{"compound": "Mg5Zn2Se7", "space_group": "Immm", "method": "vdW-DF-cx", "volume [Å³/atom]": 21}
{"compound": "cadmium chloride", "space_group": "P6_3mc", "method": "PBE+D3(BJ)", "volume [Å³/atom]": 25, "expt.": "CdCl2 (R-3m): volume = 24.94 Å³/atom (diffraction)"}
{"compound": "InGa2As3", "space_group": "Imm2", "method": "PET-OMAD-S (machine-learned potential)", "volume [Å³/atom]": 24}
{"compound": "Sr2TiTaO6", "space_group": "P4/mmm", "method": "MACE-MPA-0 (machine-learned potential)", "volume [Å³/atom]": 13}
{"compound": "pyrite-type tin dioxide", "space_group": "Pa-3", "method": "RPBE", "volume [Å³/atom]": 12, "expt.": "SnO2 (P42/mnm): volume = 11.91 Å³/atom (diffraction)"}
{"compound": "Ti2NbVO8", "space_group": "C2/m", "system": "at 1.5 GPa", "method": "CHGNet 0.3.0 (machine-learned potential)", "volume [Å³/atom]": 11}
{"compound": "W2Mo2STe7", "space_group": "Pm", "system": "-2% uniaxial strain along [100]", "method": "rev-vdW-DF2", "volume [Å³/atom]": 24}
{"compound": "Be4TeO7", "space_group": "F-43m", "method": "PET-OMat-S (machine-learned potential)", "volume [Å³/atom]": 9, "expt.": "volume = 9.06 Å³/atom (diffraction)"}